Computed values

Q: What does DFT (LDA) give for AuCuCa2 (space group No. 65)?
A: The calculated E_gap is 0.00 eV.

Task: estimate the HISS result for the (010) surface of HfIn2SiO7 (space group No. 8) (8.8 Å thin film).
Answer: calculated E_gap 5.13 eV

Q: What does DFT-r2SCAN give for the (010) surface of Ti6C5O (space group C2/m) (9.1 Å film)?
A: The calculated E_gap is 0.00 eV.

Task: estimate the DFT-r2SCAN result for the (11-20) surface of VTi3C2Sb2 (space group No. 156) (4.8 Å thin film).
Answer: calculated E_gap 0.00 eV

Task: estimate the DFT-PBEsol result for the (010) surface of MoV3 (space group No. 63) (4.2 Å thin film).
Answer: calculated E_gap 0.00 eV

Q: What does HSE12s give for the (100) surface of Al2CoMn2B2 (space group No. 65) (5.7 Å thin film)?
A: The calculated E_gap is 0.00 eV.

Q: What does HSE03 give for Ni2TmP2 (space group No. 139)?
A: The calculated E_gap is 0.00 eV.

Q: What does HISS give for the (010) surface of SrS3 (space group No. 41) (4.0 Å thin film)?
A: The calculated E_gap is 3.08 eV.

Q: What does TASK give for the (100) surface of AlZn2CaSi (space group No. 119) (10.0 Å thin film)?
A: The calculated E_gap is 0.00 eV.

Task: estimate the DFT-HSE06 result for Ti2CSb (space group No. 166).
Answer: calculated E_gap 0.00 eV

Q: What does HSE12s give for Fe4Ge (space group No. 87)?
A: The calculated E_gap is 0.00 eV.

Task: estimate the DFT (LDA) result for the (110) surface of AlScYMg (space group No. 216) (7.5 Å thin film).
Answer: calculated E_gap 0.00 eV

Q: What does rev-vdW-DF2 give for the (0001) surface of Rh3Ru (space group No. 194) (6.5 Å thin film)?
A: The calculated E_gap is 0.00 eV.

Q: What does DFT (LDA) give for Au2Cs3Br (space group No. 123)?
A: The calculated E_gap is 1.56 eV.

Task: estimate the HSE06+D3(BJ) result for GaAlSe3 (space group C2/m).
Answer: calculated E_gap 2.24 eV

Q: What does DFT-HSE06 give for the (110) surface of GaCdNO (space group No. 29) (8.9 Å thin film)?
A: The calculated E_gap is 1.88 eV.

Task: estimate the HISS result for a (110) film of CrMnAl2 (about 10 Å thick, with Cd for the outermost Al).
Answer: calculated E_gap 0.00 eV

Q: What does DFT-HSE06 give for the (010) surface of NiPd5GeSi2 (space group No. 38) (5.6 Å thin film)?
A: The calculated E_gap is 0.00 eV.

Task: estimate the PBEsol+DMFT result for the (111) surface of Ti6In2N (space group Fm-3m) (4.8 Å film).
Answer: calculated E_gap 0.00 eV

Q: What does HISS give for the (110) surface of Ni2Zr3Sc2 (space group No. 12) (9.3 Å thin film)?
A: The calculated E_gap is 0.00 eV.

Q: What does HSEsol give for the (001) surface of Sc6AlN7 (space group C2/m) (13.8 Å film)?
A: The calculated E_gap is 1.38 eV.

Q: What does DFT-HSE06 give for the (010) surface of Nb2FeO6 (space group No. 12) (5.6 Å thin film)?
A: The calculated E_gap is 2.43 eV.
Experiment gives bulk Nb2FeO6 (columbite, Pbcn) an optical gap of 2.08 eV (Fe2+ to Nb5+ charge-transfer transition).

Q: What does DFT-HSE06 give for the (100) surface of CuNiZrSi2 (space group No. 119) (7.4 Å thin film)?
A: The calculated E_gap is 0.00 eV.

Q: What does DFT-HSE06 give for Sc4NbCo5 (space group P4/mmm)?
A: The calculated E_gap is 0.00 eV.

Task: estimate the DFT-HSE06 result for Al2SrBa (space group No. 63).
Answer: calculated E_gap 0.00 eV

Task: estimate the DFT-r2SCAN result for ScNbO4 (space group Pnc2).
Answer: calculated E_gap 3.80 eV
In experiments on ScNbO4 (P2/c), the optical gap is 4.8 eV (from a fit with excitons, not a Tauc plot, at room temperature, by diffuse reflectance, on a powder).

Task: estimate the DFT-PBEsol result for SnCaBa2Te4 (space group No. 10).
Answer: calculated E_gap 1.35 eV

Q: What does DFT-r2SCAN give for the (11-20) surface of MnScCsBr6 (space group No. 149) (6.8 Å thin film)?
A: The calculated E_gap is 3.09 eV.

Q: What does DFT-r2SCAN give for In3Ti (space group No. 139)?
A: The calculated E_gap is 0.00 eV.

Task: estimate the DFT-HSE06 result for CaBaLi2P2 (space group No. 164).
Answer: calculated E_gap 1.37 eV

Task: estimate the PBEsol+DMFT result for CoFCl (space group No. 11).
Answer: calculated E_gap 4.75 eV

Task: estimate the DFT-r2SCAN result for Zn6HgMgSeSTe6 (space group No. 8).
Answer: calculated E_gap 1.11 eV